DFT results

We ran HSE on Te2SeSO8 in Cm (-1.6% uniaxial strain along [100]) and found that its cell volume per atom is 15.4 Å3/atom.
When Sr3CaSe4 in Pm-3m is calculated with r²SCAN, the cell volume per atom is 29.9 Å3/atom.
When TaNi5Al4 in P4/mmm is calculated with r²SCAN, the cell volume per atom is 12.2 Å3/atom.
When LuY₇C₃N in R3m, rhombohedral (at 4.5 GPa) is calculated with r²SCAN, the cell volume per atom is 21.0 Å3/atom.
We ran SevenNet-0+D3(BJ) (machine-learned potential) on CuSrBaAsO in Pm, monoclinic (Pm-type order, 57% pairs of dissimilar atoms) and found that its cell volume per atom is 22.3 Å3/atom.
In experiments on C5H4N2O3S2 (P-1), the volume is 11.38 Å³/atom (293 K, diffraction). When C₅H₄N₂O₃S₂ in P-1, triclinic is calculated with rVV10, the cell volume per atom is 10.9 Å3/atom.
When PdCdIn4 in P4/mmm is calculated with vdW-DF3-opt2, the cell volume per atom is 24.6 Å3/atom.
When ZnKN₃O₆ in R3, rhombohedral is calculated with SevenNet-l3i5 (machine-learned potential), the cell volume per atom is 13.1 Å3/atom.
When Cs₂SeCl₂Br₄ in I4/mmm, tetragonal is calculated with r²SCAN0, the cell volume per atom is 33.8 Å3/atom.
When Hg₄MgS₅ in P6₃mc, hexagonal is calculated with GGA-PBEsol, the cell volume per atom is 24.9 Å3/atom.
We ran MACE-MPA-0 (machine-learned potential) on FeMnNi₂ in Pmmm, orthorhombic and found that its cell volume per atom is 11.7 Å3/atom.
We ran SG4 on Zn4SeTe2S in Cm (+0.8% uniaxial strain along [001]) and found that its cell volume per atom is 24.3 Å3/atom.
We ran HSE on PbCo₂Fe in Fm-3m, cubic and found that its cell volume per atom is 14.4 Å3/atom.
When Ni₂Y₂CGe₂ in C2/m, monoclinic is calculated with MACE-MPA-0 (machine-learned potential), the cell volume per atom is 16.3 Å3/atom.
Measurements on ZrBa2O4 (I4/mmm) find a volume of 17.16 Å³/atom (diffraction). We ran LDA on Ruddlesden-Popper ZrBa₂O₄ and found that its cell volume per atom is 16.3 Å3/atom.
We ran GGA-PBEsol on Ir₂FeHf₃ in P4/mmm, tetragonal (-1.2% isotropic strain within the (001) plane) and found that its cell volume per atom is 16.3 Å3/atom.